rhombohedral LaSc₂MgPd₄ (space group R3̄m, no. 166) by r2SCAN → volume per atom 19.8 Å³ per atom
orthorhombic Mg₃NiRh₂ (space group Cmmm, no. 65) by r2SCAN → volume per atom 14.4 Å³ per atom
orthorhombic TaFeB₂ (space group Pnma, no. 62) by r2SCAN → volume per atom 9.7 Å³ per atom
triclinic C₂₄H₂₀Cl₂CuN₄O₄ (space group P1̄, no. 2) by r2SCAN+rVV10 → volume per atom 9.5 Å³ per atom
Nd2Mo2O7 (space group I41/a) by r2SCAN+U → volume per atom 13.2 Å³ per atom
cubic Cs₄PbGe₃Br₁₂ (space group Im3̄m, no. 229) by r2SCAN+rVV10 → volume per atom 35.0 Å³ per atom
triclinic C₁₂H₁₂Cu₃N₈ (space group P1̄, no. 2) by r2SCAN+rVV10 → volume per atom 9.7 Å³ per atom; vs lab value: volume 10.28 Å³/atom (123 K, diffraction)
monoclinic Sc₆Si₂AsSe₃ (space group C2/m, no. 12) by r2SCAN → volume per atom 20.6 Å³ per atom
monoclinic C₅H₆BrClN₄ (space group C2/c, no. 15) by r2SCAN+rVV10 → volume per atom 10.8 Å³ per atom; vs lab value: volume 11.18 Å³/atom (120 K, diffraction)
Rb2Np3ZrO12 (space group R-3m) by r2SCAN+U → volume per atom 18.1 Å³ per atom
orthorhombic Sc₃PS₂ (space group Immm, no. 71) by r2SCAN → volume per atom 18.1 Å³ per atom
tetragonal La₆Co₁₃Sn (space group I4/mcm, no. 140) by r2SCAN → volume per atom 19.0 Å³ per atom
LiEuNiF6 (space group P-31c) by r2SCAN+U → volume per atom 12.5 Å³ per atom
Sr2ZnRhO6 (space group R-3) by r2SCAN → volume per atom 12.2 Å³ per atom
monoclinic MnPSe₃ (space group C2/m, no. 12) by r2SCAN+rVV10 → volume per atom 23.6 Å³ per atom
orthorhombic Ca₇ZrN₆ (space group Ibam, no. 72) by r2SCAN → volume per atom 17.3 Å³ per atom
monoclinic ScPt₂Zn₂ (space group P2₁/m, no. 11) by r2SCAN → volume per atom 15.5 Å³ per atom
tetragonal Ba₂Pt₃CuSn₄ (space group P4̄m2, no. 115) by r2SCAN → volume per atom 24.1 Å³ per atom
Ba2CuZn (space group Amm2) by r2SCAN → volume per atom 34.8 Å³ per atom
orthorhombic TiTa₅Mn₆ (space group Cmmm, no. 65) by r2SCAN → volume per atom 13.9 Å³ per atom
Remeika phase Nd₃Ir₄Sn₁₃ (space group Pm3̄n, no. 223) by r2SCAN → volume per atom 23.3 Å³ per atom
monoclinic ZrV₂Te₆ (space group C2/m, no. 12) by r2SCAN+rVV10 → volume per atom 27.5 Å³ per atom
monoclinic Na₃GaRh₂O₆ (space group C2/m, no. 12) by r2SCAN → volume per atom 10.6 Å³ per atom
Na2TiO2S (space group C2/c) by r2SCAN → volume per atom 17.1 Å³ per atom